HSE06 run on PdSnS [P213], (001) surface, 9.2 Å film finished: theoretical bandgap = 0.72 eV
HSE06 run on (112̄0)-oriented PoSc surface [#194], 8.0 Å thick film finished: theoretical bandgap = 0.29 eV
HSE06 run on Br₂Pb₃S₂, thin (001)-oriented layer, around 8 Å in thickness, indices relative to the ordered structure's axes finished: theoretical bandgap = 2.38 eV
HSE06 run on (001)-oriented EuH₂ surface [#62], 6.9 Å thick film finished: theoretical bandgap = 1.57 eV [experiment: bulk EuH2 (Pnma): band gap = 1.85 eV (optical absorption)]